First-principles data

Within r2SCAN+rVV10, triclinic Tl$_2$AgBSe$_4$ (space group P$\bar{1}$) is found to have a mean atomic volume of 24.7 Å³/atom. Within r2SCAN+U, hexagonal CsFeGeO$_4$ (space group P6$_3$) is found to have a net magnetization of 0.00 μB/atom. rhombohedral LiMgCl$_3$ (space group R$\bar{3}$) was studied in r2SCAN0, where its calculated lowest direct bandgap equals 8.38 eV, its density ρ equals 2.29 g/cm3 and its E$_{hull}$ (compound itself excluded from the hull) equals 14 meV/atom. Within DFT-HSE06, CsHgCl3 (space group P4/mbm) is found to have a ΔH$_f$ of -1.31 eV atom⁻¹. Within DFT-PBE, monoclinic lead(II) arsenate (space group C2) is found to have a ΔH$_f$ of -1.30 eV atom⁻¹. Experimentally, Pb3(AsO4)2 (phase not stated) has a formation enthalpy of -1780.2 kJ/mol (single crystal, 298.15 K). Within DFT-PBE, hexagonal KNbS$_2$ (space group P6$_3$/mmc) is found to have a density ρ of 3.99 g/cm3, an E$_{hull}$ (compound itself excluded from the hull) of 9 meV/atom and a cohesion energy of 4.70 eV atom⁻¹. Within DFT-r2SCAN, trigonal TaVN (space group P3m1) is found to have a shear modulus μ of 134 GPa and an elastic modulus of 343 GPa. Within GW (G0W0@r2SCAN), tetragonal Al$_3$BN$_4$ (space group I$\bar{4}$2m) is found to have a calculated E$_{gap}$ of 4.98 eV. Within DFT-r2SCAN, monoclinic Cr$_2$VSe$_4$ (space group P2/m) is found to have a mean atomic volume of 19.6 Å³/atom. Within DFT-HSE06, orthorhombic ordered Cs$_{0.5}$Rb$_{0.5}$Au (space group Amm2) is found to have a calculated lowest direct bandgap of 0.33 eV. Within DFT-r2SCAN, tetragonal Ti$_8$Ru$_3$Si$_5$ (space group I422) is found to have a calculated E$_{gap}$ of 0.00 eV. Within r2SCAN+rVV10, alpha-gallium fluoride is found to have a net magnetization of 0.00 μB/atom. Within DFT-r2SCAN, monoclinic Mn$_2$Fe$_2$O$_5$ (space group C2/m) is found to have a ΔH$_f$ of -1.77 eV atom⁻¹. zinc-blende beryllium selenide was studied in DFT-r2SCAN, where its mean atomic volume equals 17.2 Å³/atom. monoclinic Ga$_3$IrSe$_3$ (space group Cm) was studied in r2SCAN+rVV10, where its ΔH$_f$ equals -0.61 eV atom⁻¹. Within r2SCAN+rVV10, monoclinic Hf$_3$Te$_2$S$_2$Br$_4$ (space group P2/m) is found to have a density ρ of 6.12 g/cm3, an E$_{hull}$ (compound itself excluded from the hull) of 23 meV/atom and a cohesion energy of 4.83 eV atom⁻¹. cubic Lu$_4$Ru$_7$Ge$_6$ (space group Im$\bar{3}$m) was studied in DFT-r2SCAN, where its mean atomic volume equals 16.4 Å³/atom. In the lab, it shows a volume of 16.45 Å³/atom (diffraction). orthorhombic NaLaPb (space group Pnma) was studied in DFT-r2SCAN, where its mean atomic volume equals 31.9 Å³/atom. CeSi2 (space group I41/amd) was studied in BEEF-vdW, where its ΔH$_f$ equals -0.64 eV atom⁻¹. When it is measured, the formation enthalpy is -50 kcal/mol (298 K). rhombohedral CsBiHf$_2$O$_6$ (space group R3m) was studied in r2SCAN+rVV10, where its net magnetization equals 0.00 μB/atom. Within r2SCAN+rVV10, cubic LiZrPdAl (space group F$\bar{4}$3m) is found to have a density ρ of 6.08 g/cm3, an E$_{hull}$ (compound itself excluded from the hull) of -62 meV/atom and a cohesion energy of 4.61 eV atom⁻¹. tetragonal LaSnP$_2$ (space group P4/nmm) was studied in DFT-PBE, where its net magnetization equals 0.00 μB/atom. Within DFT-PBE, delafossite AgAlO2 (space group R-3m) is found to have a ΔH$_f$ of -1.94 eV atom⁻¹. Cs2AgF6 (space group Cmc21) was studied in DFT-HSE06, where its bandgap calculated with the HSE06 hybrid functional equals 2.22 eV.